Simulation summary

Crystal & Space group & Case & Theory & Remark & Result & measured \\
\hline
zinc-blende germanium carbide & - & - & GGA-PBEsol & - & mean lattice thermal conductivity at 300 K 270.6 W/(m K); mean lattice thermal conductivity at 300 K with a single isotope of each element 998.7 W/(m K) & - \\
Mg2ZnCd2S2Te3 & #8 & - & r2SCAN+D3(BJ)-ATM & doubtful: it includes the strain energy of another functional's geometry & energy of mixing from Mg2Cd3S2Te3 and Mg2Zn3S2Te3 in the Imm2 structure 6.879 meV/atom & - \\
PdAl2 & #225 & under biaxial strain of +3.6% in the (001) plane, other dimensions fixed & optPBE-vdW & - & density of states within about 0.2 eV of the Fermi level 0.412 states/eV per atom; mean Fermi velocity 10.17 10⁵ m/s; energy relative to the unstrained cell 29.78 meV/atom; mean in-plane stress, positive in tension 6.902 GPa & - \\
lanthanum oxytelluride & #139 & +2.25% axial strain in the [110] direction & GGA-PBEsol & without LO-TO splitting & top optical phonon 424 cm⁻¹ & - \\
YOH & R-3m & - & r2SCAN+D3(BJ) & without LO-TO splitting & top optical phonon 1142 cm⁻¹ & - \\
ZrNbMo & #107 & - & MACE-MPA-0 (machine-learned potential) & - & lowest optical phonon at the zone centre (negative if imaginary) 127.8 cm⁻¹ & - \\
LaSbS2F2 & Pmn21 & - & r2SCAN+rVV10 & - & energy of formation -2.40 eV per atom & - \\
monoclinic zirconium(IV) molybdate & #15 & +2% axial strain in the [100] direction & HSE & - & theoretical smallest direct gap 4.450 eV & - \\
BaLa2SnO6 & R3 & +1.5% uniaxial strain along [0001] & r²SCAN & without LO-TO splitting & top optical phonon 566 cm⁻¹ & - \\
Zn3S2Te & #156 & - & Stillinger-Weber (force field) & - & elastic constant C44 27.24 GPa; Poisson's ratio (Hill average) 0.344; longitudinal speed of sound in a polycrystal 5.749 km/s; transverse speed of sound in a polycrystal 2.807 km/s; elastic Debye temperature 330.6 K & - \\
θ-aluminum(III) oxide & #12 & -1% equibiaxial strain in (001) & PET-MAD-S 1.6 (machine-learned potential) & - & volume 9.2 Å³ per atom & unstrained Al2O3 (C2/m): volume = 9.37 Å³/atom (diffraction) \\
ZnIn2SnO6 & R3 & +1.2% uniaxial strain along [0001] & r2SCAN+rVV10 & - & theoretical smallest direct gap 1.925 eV & - \\
La3Zn2Si & #123 & - & SG4 & - & energy of formation -0.37 eV per atom & - \\
CaMnF6 & #148 & -1.5% axial strain in the [0001] direction & SevenNet-l3i5 (machine-learned potential) & without LO-TO splitting & top optical phonon 595 cm⁻¹ & - \\
Ba2TiMnSe6 & P-3m1 & - & SevenNet-l3i5 (machine-learned potential) & not the ground state & lowest optical phonon at the zone centre (negative if imaginary) 21.24 cm⁻¹ & - \\
Na3TeF & #221 & -1.6% equibiaxial strain in (001) & mBEEF & - & theoretical band gap 3.38 eV & - \\